CoSi3P3(1 0 1) slab (P21, #4), spin-paired calculation / r²SCAN (remark: may be polar) / surface energy γ 1.36 J m⁻²
aluminum monoxycarbide (Al2CO) (R-3m, #166), F interstitial defect (F_i) / a hydrogen-like model (on r²SCAN's band mass) (remark: a hydrogen-like estimate) / acceptor energy level EA measured from the top of the valence band 0.07 eV / deepest defect transition level, from the nearer of the VBM and CBM 0.07 eV
HfVO4 (P2/c, #13) / r²SCAN+U / bulk modulus B0 245 GPa
cotunnite hafnium oxide, F substituting for O (F_O) / a hydrogen-like model (on r²SCAN's band mass) (remark: a hydrogen-like estimate) / donor level below the CBM (HSE06) 0.02 eV / HSE06 energy separation between the deepest defect level and the nearest band edge 0.02 eV
enargite-type copper thiophosphate, pH: 7 / a Pourbaix diagram (r²SCAN, with tabulated energies of ions and oxides) / Gibbs free energy relative to the stable Pourbaix phases at 1.23 V and pH 7 4.39 eV/atom / atomic fraction lost to dissolution or gas evolution at pH 7 and 1.23 V (excluding O and H) 62 % / PBR based on oxygen-containing solid products (pH 7, 1.23 V) 0.5
SrInP (Pnma, #62) / r²SCAN / magnetic moment per atom 0.00 Bohr magnetons per atom
pyrophanite (manganese titanate) (R-3, #148) / r²SCANh / theoretical Eg^dir 3.16 eV / density 4.66 g/cm^3 / E_hull (compound itself excluded from the hull) -33 meV atom⁻¹ [measured: density = 4.54 g/cm³ (298 K)]
YScZn (P4/nmm, #129) / r²SCAN / enthalpy of formation -0.25 eV/atom
Fe12Rh(13-41) slab (R-3, #148) / r²SCAN / surface energy γ 2.44 J m⁻²
In2MoO6 (P42/mnm) / r²SCAN+U+rVV10 / bulk modulus B0 195 GPa
U3Co2Ni4(0 0 1) slab (P-1, #2) / r²SCAN / r²SCAN adsorption energy of C 1.584 eV / E_ads of CH3 (r2SCAN) 0.02 eV / atomic carbon adsorption energy minus CH3 adsorption energy from the r²SCAN meta-GGA 1.56 eV
Cs5GeAs3 (Pnma, #62) / r²SCAN / enthalpy of formation -0.57 eV/atom
Mg2SnSi(SO4)6 (R3) / r²SCANh / theoretical Eg^dir 5.11 eV / theoretical electronic band gap Eg with SOC included 5.10 eV / density 3.07 g/cm^3 / E_hull (compound itself excluded from the hull) 0 meV atom⁻¹
Ba3CeRu2O9 (P63/mmc, #194) / r²SCAN (remark: the magnetic order is undecided) / magnetic moment per atom 0.00 Bohr magnetons per atom
DyMg2Ru (Pnma, #62) / r²SCAN / atomic volume 21.0 Å³ per atom
Dy3CrO6 (R-3, #148) / r²SCAN / shear modulus of elasticity 67 GPa / Young's modulus of elasticity 176 GPa
Y2Zr3Ge4 (P21/c, #14) / r²SCAN / density 6.53 g/cm^3 / E_hull (compound itself excluded from the hull) -29 meV atom⁻¹ / cohesive energy (E_coh) 5.52 eV/atom / DOS at EF 0.61 per eV per atom
Cu2GaBS4 (I-4, #82) / DD-r²SCANH with spin-orbit coupling / Eg^dir − Eg (DD-r2SCANH) 0.00 eV
silver gallium telluride (AgGaTe2) (P-4m2, #115) / the study of doping limits (r²SCAN+rVV10, against HSE06's band edges) / EF − EV at the p-type doping limit -0.31 eV / n-type Fermi-level pinning position below the conduction band edge 0.12 eV / max(n-type doping limit below CBM, p-type doping limit above VBM) 0.12 eV
PbDy4Te3(2 0 1) slab (Cmmm, #65) / RPBE / energy of nitrogen adsorption with the revised Perdew–Burke–Ernzerhof (RPBE) functional -0.08 eV
HoRhSb (Pnma, #62) / RPBE (remark: −1.47 eV on another face) / energy of nitrogen adsorption with the revised Perdew–Burke–Ernzerhof (RPBE) functional -0.01 eV
Cd11Ti(CN2)12 (C2/m), (110) surface / r²SCAN / surface energy γ 0.40 J m⁻²
NaSr2Ge3O8(OH) (P-1) / r²SCAN / atomic volume 14.3 Å³ per atom
cubic bismuth stannate / HSE06 / theoretical Eg^dir 4.21 eV / theoretical electronic band gap Eg with SOC included 3.36 eV [measured: Bi2Sn2O7 (phase not stated): optical gap = 2.79 eV (powder, direct-transition Tauc plot, UV-vis diffuse reflectance)]